Calculated properties

Crystal & Symmetry & System & Functional & Electron affinity χ [eV] & measured \\
\hline
(100) ordered Sn0.5Ge0.5O2 surface & Pmn21, No. 31 & 9.3 Å thick film & PBEsol+D3(BJ) & 6.33 & - \\
MgSiO3 & R3c & (11-20) surface, 9.7 Å film & PBEsol+D3(BJ) & 2.87 & - \\
(100) beta-gallia surface & C2/m, No. 12 & 18.2 Å thick film & PBE+D3 & 5.05 & electron affinity = 4 eV (single crystal, (100) face, photoemission spectroscopy) \\
(11-20) ordered Ga0.2Al0.8P surface & R3m, No. 160 & 7.8 Å thick film & HSE06 hybrid DFT & 4.06 & - \\
(010) zinc tungsten oxide surface & P2/c, No. 13 & 5.8 Å thick film & DFT (PBE) & 3.95 & - \\
(110) BC2N surface & P2221, No. 17 & 10.2 Å thick film & DFT (PBEsol) & 5.24 & - \\
carbon & - & substitutional oxygen (O(C)) in a sheet, on 1 of 32 sublattice sites & DFT (PBEsol) & 3.55 & - \\
MgO & Fm-3m & (110) surface, 14.9 Å film & DFT (PBEsol) & 2.48 & MgO (Fm-3m): electron affinity = 1.2 eV \\
LiPbOI & C2/m & (010) surface, 8.1 Å film & DFT (PBE) & 2.66 & - \\
(11-20) CGeSn2 surface & P3m1, No. 156 & 3.9 Å thick film & DFT-LDA & 4.31 & - \\
ordered Hf0.75Zr0.25Se2 & C2/m, No. 12 & ultrathin sheet, 2-layer stack & rev-vdW-DF2 & 5.26 & - \\
NaAuSe & P63/mmc & (11-20) surface, 4.4 Å film & r2SCAN+D3(BJ) & 2.90 & - \\
HfSn2Se6 & C2/m & sheet, 1 layer & PBE+D3(BJ) & 5.51 & - \\
(10-10) AsKSn surface & P63mc, No. 186 & 3.6 Å thick film & r2SCAN meta-GGA & 3.67 & - \\
(111) antifluorite dilithium telluride surface & Fm-3m, No. 225 & 11.2 Å thick film & PBE+D3(BJ)+SOC & 1.67 & - \\
CuPt-ordered In2AsSb & R3m & (11-20) surface, 4.5 Å film & DFT (PBEsol) & 3.71 & - \\